Simulation summary

Calculations on PuSr₆O₈ (Fm3̄m) with r2SCAN+U yield a computed energy band gap of 1.8 eV.
With r2SCAN, we obtain for GaZnMg₄ (P4/mmm) a computed energy band gap of 0.0 eV.
Calculations on Ca₂B₈O₁₅ (P1̄) with r2SCAN yield a computed energy band gap of 1.9 eV.
With r2SCAN, we obtain for Sn₂In₆Au (P6̄2m) a computed energy band gap of 0.0 eV.
Measurements on AgAuTe4 (P2/c) find a band gap of 0 eV (metallic, no gap). With HSE06, we obtain for AgAuTe4 (P2/c) a computed energy band gap of 0.0 eV.
Calculations on Zr2CoAg (P4/mmm) with r2SCAN yield a computed energy band gap of 0.0 eV.
Calculations on NiTaTe₂ (Pmna) with HSE06 yield a computed energy band gap of 0.0 eV.
With r2SCAN, we obtain for La2Ag4InAl3 (P-4m2) a computed energy band gap of 0.0 eV.